tetragonal copper aluminium ditelluride (I4̄2d) was studied in PBEsol, at 300 K with vibrations, where its volume at 300 K with vibrations by PBEsol equals 27.05 Å³ per atom. Within DD-RSH-CAM with spin-orbit coupling, monoclinic Ag2 Al2 S3 Se1 (C2) is found to have a calculated band gap of 3.5 eV. Within HSE06, rhombohedral Cs1 O6 Te2 (R3̄m) is found to have a formation energy of -1.1 eV/atom. Within r2SCAN, rhombohedral Sb10 Te3 (R3̄m) is found to have a width of the hyperbolic range of photon energy of 0.00 eV, a chroma C* of 2, a lightness L* of 88, a redness a* of 0.00, a yellowness b* of -2 and a share of sunlight that a flat surface absorbs of 31 %. Within r2SCAN, beta-lithium orthoarsenate is found to have a formation energy of -2.1 eV/atom. In the lab, it shows a formation enthalpy of -1702.4 kJ/mol (298 K). Within r2SCAN, monoclinic Ba1 F8 In2 (C2/m) is found to have an electronic permittivity by r2SCAN of 2.60. Within r²SCAN+rVV10, InAlO2 (R-3m) (remark: without scattering by electrons; metallic, and in good metals electrons carry most of the heat; the lattice part leaves out scattering by electrons, so may be too high) is found to have a lattice thermal conductivity along a at 300 K by the Boltzmann equation in r2SCAN of 46.45 W/(m K), a lattice thermal conductivity along b at 300 K by the Boltzmann equation in r2SCAN of 46.45 W/(m K), a lattice thermal conductivity along c at 300 K by the Boltzmann equation in r2SCAN of 26.55 W/(m K), a mean lattice thermal conductivity with one isotope of each element at 300 K by the Boltzmann equation in r2SCAN of 39.89 W/(m K) and a lattice thermal conductivity in its best direction at 300 K by the Boltzmann equation in r2SCAN of 46.45 W/(m K). cubic nickel arsenide sulfide (P2₁3) was studied in r2SCAN, where its formation energy equals -0.4 eV/atom. Within DD-r²SCANH with spin-orbit coupling, SeO2 (P42/mbc) is found to have a calculated band gap of 6.2 eV. InAsTe3 (P21/m) was studied in r²SCANh, where its formation energy equals -0.2 eV/atom. CuMnPO4 (Cmcm) was studied in r²SCAN+U, where its volume equals 11 Å³/atom. the hexagonal Ba1 Se3 Ta1 (101̄0) surface (P6₃/mmc) was studied in r2SCAN, where its work function equals 3.2 eV. rhombohedral C2 Nb1 Zr1 (R3̄m) was studied in r2SCAN, where its resistivity at 300 K of a square wire 8 nm wide in r2SCAN, with any correction for spin-orbit coupling equals 35.0 μΩ cm, its Drude lifetime of the electrons at 300 K in r2SCAN, with any correction for spin-orbit coupling equals 6.7 fs, its phonon-limited resistivity at 77 K by Ziman's formula in r2SCAN, with any correction for spin-orbit coupling equals 2.07 μΩ cm, its plasma energy in r2SCAN, with any correction for spin-orbit coupling equals 5.69 eV, its rise of the phonon-limited resistivity with temperature at 300 K in r2SCAN, with any correction for spin-orbit coupling equals 0.450 % per K and its ratio of the highest to the lowest resistivity by direction in r2SCAN, with any correction for spin-orbit coupling equals 1.19. Within r2SCAN, CsIr2P2 (I4/mmm) is found to have a volume of 23 Å³/atom. triclinic Mg3 Na5 O10 Sb2 (P1) was studied in r²SCAN+U, where its calculated band gap equals 1.2 eV. orthorhombic pentamagnesium digallide (Ibam) was studied in r2SCAN, where its shear modulus equals 28 GPa and its Young's modulus equals 71 GPa. Within r²SCAN, harmonic, monoclinic Se2 Te2 Y3 (C2/m) (element: Y) is found to have a lowest optical phonon at Γ (negative if imaginary) by r2SCAN of 65 cm⁻¹, a highest phonon at Γ without the LO shift by r2SCAN of 195 cm⁻¹, a lowest phonon among the waves that double the cell (negative if imaginary) by r2SCAN of 32 cm⁻¹, a most imaginary phonon (negative, or 0 if there is none) by r2SCAN of 0 cm⁻¹, a top of the phonon spectrum by r2SCAN of 196 cm⁻¹ and a mean phonon frequency by r2SCAN of 127 cm⁻¹. Within r²SCAN+rVV10, monoclinic bismuth titanate niobate (P2₁) is found to have a shear modulus of 58 GPa and a Young's modulus of 142 GPa. Within r2SCAN, monoclinic Mn1 O8 Ta2 Zn2 (C2/c) is found to have a volume of 11 Å³/atom. When it is measured, the volume is 11.48 Å³/atom (diffraction). Within rev-vdW-DF2, monoclinic strontium selenite (P2₁/m) is found to have a density of 4.64 g/cm³ and an energy above competing phases of -119 meV/atom. The (001) surface of Mn6CoRu (Cmmm) was studied in r2SCAN, where its surface energy equals 2.1 J/m2. Within r²SCAN+rVV10, the hexagonal Ca1 In2 P2 (101̄1) surface (P6₃/mmc) (remark: may be polar) is found to have a surface energy of 1.0 J/m2. Within r²SCAN+U+rVV10, trigonal Cl6 Mn2 Tl1 (P3̄1m) is found to have a volume of 26 Å³/atom. Within r²SCAN, for the best-conducting or the mean polarisation, LuNi2O4 (Fd-3m) is found to have an energy of the lowest plasmon for the best-conducting or the mean polarisation of 1.13 eV. orthorhombic ordered In₀.₅Al₀.₅N (Pna2₁) was studied in Boltzmann equation in r²SCAN, where its share of the lattice thermal conductivity that is tunnelling between modes at 300 K by the Boltzmann equation in r2SCAN equals 0.00 %, its ratio of the best direction's lattice thermal conductivity to the worst's at 300 K by the Boltzmann equation in r2SCAN equals 1.08, its lattice thermal conductivity in its worst direction at 300 K by the Boltzmann equation in r2SCAN equals 49.84 W/(m K), its mean width of the phonons, as a share of their frequency, in r2SCAN at 300 K equals 0.4 % and its mean lattice thermal conductivity at 300 K by the Boltzmann equation in r2SCAN equals 52.14 W/(m K). Within r2SCAN, the rhombohedral In1 Lu1 O3 (0001) surface (R3̄) is found to have a surface energy of 1.4 J/m2. Within HSE06+D3, orthorhombic germanium diarsenide (Pbam) (temperature: 300) is found to have a lattice thermal conductivity in its best direction at 300 K by the Boltzmann equation in HSE06 of 23.22 W/(m K), a mean lattice thermal conductivity with one isotope of each element at 300 K by the Boltzmann equation in HSE06 of 9.84 W/(m K), a share of the heat-carrying phonons' scattering that is by four-phonon collisions at 300 K by the Boltzmann equation in HSE06 of 7.0 %, a free path beyond which half of the heat is carried at 300 K by the Boltzmann equation in HSE06 of 45.0 nm, a lattice thermal conductivity along a at 300 K by the Boltzmann equation in HSE06 of 3.28 W/(m K) and a lattice thermal conductivity along b at 300 K by the Boltzmann equation in HSE06 of 1.68 W/(m K). the tetragonal Fe3 Nb1 Ni12 (001) surface (P4/mmm) was studied in r2SCAN, where its surface energy equals 2.5 J/m2. Within r2SCAN, tetragonal Be1 Hg1 Se2 (I4̄2d) is found to have a lattice thermal conductivity along a at 300 K by the Boltzmann equation in r2SCAN of 1.52 W/(m K), a lattice thermal conductivity along b at 300 K by the Boltzmann equation in r2SCAN of 1.52 W/(m K), a lattice thermal conductivity along c at 300 K by the Boltzmann equation in r2SCAN of 1.39 W/(m K), a free path beyond which half of the heat is carried at 300 K by the Boltzmann equation in r2SCAN of 57.9 nm, a mean lattice thermal conductivity with one isotope of each element at 300 K by the Boltzmann equation in r2SCAN of 1.48 W/(m K) and a share of the heat-carrying phonons' scattering that is by four-phonon collisions at 300 K by the Boltzmann equation in r2SCAN of 25.9 %. Within r2SCAN, orthorhombic Co1 Si1 Zr1 (Pnma) is found to have a formation energy of -0.8 eV/atom. gallium(III) antimonide was studied in r2SCAN, where its density equals 5.52 g/cm³, its energy above competing phases equals -235 meV/atom and its cohesive energy equals 2.93 eV/atom. As measured, it has a density of 5610 kg/m³ (zincblende, 298 K) and a cohesive energy of 2.96 eV per atom (heats of formation). Within Boltzmann equation in the hybrid HSE06, orthorhombic Ca1 Cd2 O3 (Cmcm) (temperature: 300) is found to have a mean lattice thermal conductivity at 300 K by the Boltzmann equation in HSE06 of 11.34 W/(m K), a lattice thermal conductivity in its worst direction at 300 K by the Boltzmann equation in HSE06 of 8.03 W/(m K), a ratio of the best direction's lattice thermal conductivity to the worst's at 300 K by the Boltzmann equation in HSE06 of 2.18, a mean width of the phonons, as a share of their frequency, at 300 K by the Boltzmann equation in HSE06 of 3.00 % and a share of the lattice thermal conductivity that is tunnelling between modes at 300 K by the Boltzmann equation in HSE06 of 2.15 %.